Calculated properties

PBE predicts that Al₂TaZr₃C₂ [#156] ([0001] axis strained uniaxially by -1.5%) has an average volume per atom of 16.5 Å3/atom. PBE predicts that Fe3SnGe [R3m] (-1.5% biaxial strain in the (0001) plane) has an average volume per atom of 14.7 Å3/atom. PET-MAD-S 1.6 (machine-learned potential) gives InGaAlAs3 [P3m1] (remark: without LO-TO splitting) an ω_max(Γ) of 364 1/cm. r2SCAN+D3(BJ) predicts that WMoS2Se2 [Pm] (+3% biaxial strain in the (001) plane, other dimensions held) has a hole effective mass (harmonic mean over directions) of 0.705 mₑ, a strain energy of 26.93 meV/atom and a ⟨σ∥⟩ (tension positive) of 7.227 GPa. PBEsol gives InSb [#123] an average volume per atom of 28.1 Å3/atom. Measurements on InSb (F-43m) find a volume of 33.85 Å³/atom (diffraction). r2SCAN gives RhRu₉ [#187] ((0001) biaxial strain, ε = -2.4%) a near-Fermi-level density of states (DOS, window half-width ≈ 0.2 eV) of 0.781 states/eV per atom, a strain energy of 36.98 meV/atom and a ⟨σ∥⟩ (tension positive) of -19.28 GPa. vdW-DF-cx predicts that ZrGeCSi [#156] (remark: doubtful: it includes the strain energy of another functional's geometry) has a heat of formation of -0.11 eV per atom. PBEsol predicts that Ca₂PbF₆ [#164] has an elastic stiffness c13 of 63.86 GPa, an elastic stiffness c33 of 123.6 GPa and an elastic stiffness c44 of 40.36 GPa. PET-OMat-S (machine-learned potential) predicts that PdRbCsIBr₅ [#44] (shear strain of +4.5% between the [010] and [100] directions) has a strain energy of 1.030 meV/atom and a σ_shear of 0.199 GPa. r2SCAN+rVV10 gives WMoS4 [P-6m2] (+2.25% biaxial strain in the (0001) plane, other dimensions held) a computed bandgap energy of 0.59 eV. As measured, unstrained WMoS4 (alloy, P63/mmc) has a band gap of 1.4 eV (photoluminescence at ambient conditions). PBE+U gives MnRuSr₃O₇ [#107] a lattice parameter along the a axis of 3.932 Å and a lattice constant c of 20.48 Å. PBEsol gives AgAuNi₂ [#25] a heat of formation of 0.23 eV per atom. PBE gives Cs2NaLuCl6 double perovskite [Fm-3m] (remark: without LO-TO splitting) an ω_max(Γ) of 275 1/cm. SevenNet-l3i5 (machine-learned potential) gives NbTaAl₂O₈ [#8] ((010) biaxial strain, ε = +1.2%) a strain energy of 3.585 meV/atom and a ⟨σ∥⟩ (tension positive) of 3.845 GPa. MACE-MPA-0 (machine-learned potential) predicts that Be4TeS7 [F-43m] has an incompressibility of 47 GPa. PBEsol predicts that Cu₂LiNaSe₂ [#99] ([001] axis strained uniaxially by +1.5%) has a frequency of the lowest Γ-point optical mode (negative values denote imaginary frequencies) of 66.25 1/cm. PET-OMAD-S (machine-learned potential) predicts that NaYAsBr [R3m] (+2% biaxial strain in the (0001) plane) (remark: without LO-TO splitting) has an ω_max(Γ) of 194 1/cm. PBEsol+D3(BJ) predicts that Cd2I3Cl [R-3m] (remark: doubtful) has a hole effective mass (harmonic mean over directions) of 0.720 mₑ. PBE gives Zn₂MgO₃ [#8] (remark: doubtful: the differences between the cells may be largely numerical noise or rounding) a hole effective mass (harmonic mean over directions) of 0.774 mₑ. PBE predicts that Ti2Mo2C3Si [P63/mmc] has a near-Fermi-level density of states (DOS, window half-width ≈ 0.4 eV) of 0.454 states/eV per atom. LDA predicts that Bi₄S₃Te₃ [#10] has a heat of formation of -0.29 eV per atom. r2SCAN predicts that Ti₂ScLuO₇ [#15] has a hole effective mass (harmonic mean over directions) of 1.439 mₑ and an energy relative to the C2 ordering of 4.237 meV/atom. rVV10 gives L12 InAg₃ a frequency of the lowest Γ-point optical mode (negative values denote imaginary frequencies) of 84.94 1/cm. MACE-MPA-0+D3(BJ) (machine-learned potential) predicts that Pt₂SrBaO₆ [#187] (at p = 5 GPa) has an average volume per atom of 14.2 Å3/atom. LDA predicts that InN [F-43m] has an average volume per atom of 15.0 Å3/atom. In experiments on InN (P63mc), the volume is 15.39 Å³/atom (diffraction). PBEsol gives epsilon-FeSi ([111] axis strained uniaxially by +1.6%) a lattice parameter along the a axis of 4.420 Å, a density of 6.460 g/cm^3, an average nearest-neighbor distance ⟨dNN⟩ of 2.266 Å, a shortest bond length from Fe to its first coordination sphere of 2.259 Å, a maximum first-shell bond length around iron of 2.741 Å and an average lateral strain of -0.346 %. Experimentally, unstrained FeSi (B20, P213) has a = 4.49 Å (powder, mechanically alloyed, formed alongside B2 Fe(Al,Si)). Experimentally, unstrained FeSi (P213) has a density of 6.162 g/cm³ (X-ray). SevenNet-0 (machine-learned potential) gives NbZrPb₂O₆ [#225] an average volume per atom of 14.4 Å3/atom. revTPSS gives Zr₂AgInO₆ [#121] a conduction-band effective mass of 0.29 mₑ. r2SCAN+D3(BJ) predicts that H4CaMgO4 [C2/m] has a heat of formation of -1.95 eV per atom. PBE predicts that GaAl2P2As [Imm2] has a hole effective mass (harmonic mean over directions) of 0.258 mₑ. PET-OMat-S+D3(BJ) (machine-learned potential) predicts that RbAsF6 [R-3] (at 6 GPa) has an average volume per atom of 13.4 Å3/atom. PET-OMat-S (machine-learned potential) predicts that CrVSi₂ [#4] has a G_VRH of 96.38 GPa and a Young's modulus (Voigt–Reuss–Hill average) of 244.2 GPa.